Calculated properties

r2SCAN gives KMgAsCl6 [#149] (remark: without LO-TO splitting) a highest phonon wavenumber at q = 0 (without LO–TO splitting) of 314 cm⁻¹.

revTPSS predicts that PbAl2S4 [#97] has an average volume per atom of 23 A^3/atom.

r2SCAN gives ZnSiN2 [I-42d] (at 15 GPa) a lowest zone-center optical phonon frequency (negative if imaginary) of 189.9 cm⁻¹, an average ε∞ of 4.759, a static refractive index n(0) averaged over directions of 2.181 and a birefringence (ne − no) of -0.030. Experiment gives ZnSiN2 (Pna21) a refractive index of 2.179 (film, at 676.4 nm, in the basal plane, TE min guided mode, assumed to be n_x).

PBEsol gives NiAs-type IrSn (at 3 GPa) an average volume per atom of 19 A^3/atom. As measured, IrSn (P63/mmc) at ambient pressure has a volume of 19.05 Å³/atom (diffraction).

r2SCAN predicts that AuAs3O8 [#12] (remark: doubtful: two programs disagree under PBEsol) has a calculated density of 5.268 g cm⁻³, a cell length b of 5.218 Å, a lattice constant c of 8.313 Å, a β (conventional cell) of 99.01 deg and a mean bond length between the Au site and its 2 nearest neighbours of 2.022 Å.

v2-sregTM predicts that Sr2Zn2GeSn [P-6m2] (on the lattice of Ba2Zn2GeSn) (remark: doubtful) has a N(E) within ~0.2 eV of EF of 0.301 states/eV per atom.

HSE06 gives Na2Au2Se3S [#38] a heat of formation of -0.5 eV per atom.

r2SCAN predicts that MgAg2SnTe4 [#82] (+2.4% uniaxial strain along [100], other dimensions held) has a strain energy of 2.975 meV atom⁻¹ and a uniaxial stress σ (positive in tension) of 1.166 GPa.